DFT results

Calculations on ordered Sc₀.₄In₀.₂Al₀.₄N (C2/m) with r2SCAN yield an atomic volume of 10.4 Å³ per atom.
With PBE, we obtain for a sheet of HfW₂S₃Se₃ (ε_biax = +1% in plane) a calculated band-gap energy of 0.30 eV.
Calculations on FePb₂TaO₆ (Fm3̄m) with PBE (remark: not the ground state) yield a cell parameter a of 8.077 Å, a theoretical density of 9.419 g/cm3 and an avg. NN distance r_NN of 2.176 Å.
With PBEsol, we obtain for Ca₆MgTl (R3̄m) ((0001)-plane biaxial strain: +3%) an atomic volume of 34.8 Å³ per atom.
With r²SCAN+rVV10, we obtain for Be2NiCo (Fm-3m) (remark: doubtful: it includes the strain energy of another functional's geometry) an E_form of -0.37 eV per atom.
Calculations on AlB₃N₄ (P6̄m2) with LDA yield a calculated band-gap energy of 2.29 eV.
Calculations on 1H-CaAlSi (P6̄m2) ((0001)-plane biaxial strain: +1.5%) with PBE yield a lowest Γ-point phonon frequency excluding acoustic modes (imaginary reported as negative) of 109.4 cm-1.
Measurements on Ni3Fe (Pm-3m) find a C12 of 153.8 GPa (rectangular parallelepiped resonance), a C44 of 123 GPa (rectangular parallelepiped resonance) and an ordered moment of 2.97 μB (for Fe, neutron diffraction). With LDA, we obtain for L12 Ni3Fe (Pm-3m) a C12 of 199.9 GPa, a C44 of 156.1 GPa, a highest spin magnetic moment among all atomic sites of 2.706 μB, a Poisson's ratio (Hill) of 0.299, a v_L (polycrystal) of 6.542 km s⁻¹ and an isotropic aggregate V_S of 3.500 km s⁻¹.
Calculations on BaCdPF (P4/nmm) with r2SCAN yield a calculated band-gap energy of 1.44 eV.
With PBEsol, we obtain for SnSi₆Ge₇ (R3) ((0001)-plane biaxial strain: -1.6%) a cell parameter a of 10.36 Å, a unit cell dimension c of 9.818 Å, a theoretical density of 4.344 g/cm3, an avg. NN distance r_NN of 2.392 Å, a minimum first-shell distance around Ge of 2.371 Å and a longest Ge–X distance (X = first-shell neighbor) of 2.607 Å.
With LDA, we obtain for ordered In₀.₅Al₀.₅N (I4̄2d) (remark: doubtful: it includes the strain energy of another functional's geometry) an E_form of -0.95 eV per atom.
Calculations on tetragonal ZrO₂ ((001)-plane biaxial strain: -2%) with rigid-ion Morse (force field) (remark: doubtful) yield an E_strain of 21.53 meV atom⁻¹ and a mean in-plane normal stress in the tension-positive convention of -16.21 GPa.
In the lab, BAs (zinc blende, F-43m) shows a highest zone-centre phonon of 698 cm⁻¹ (single crystal, 294 K, Raman spectroscopy). With PBEsol, we obtain for wurtzite BAs (P6₃mc) (remark: without LO-TO splitting) a top zone-centre optical mode of 702 cm-1.
With r²SCAN+D3(BJ), we obtain for AlB₇P₈ (Pmm2) an atomic volume of 17.1 Å³ per atom.
Calculations on Sr₂TiPbO₆ (P4/mmm) (pressurized to 7.5 GPa) with LDA yield an atomic volume of 12.5 Å³ per atom.
With r2SCAN, we obtain for a sheet of Pt4Tl2Bi3Cl3 (remark: doubtful) a VBM depth below vacuum of 5.28 eV.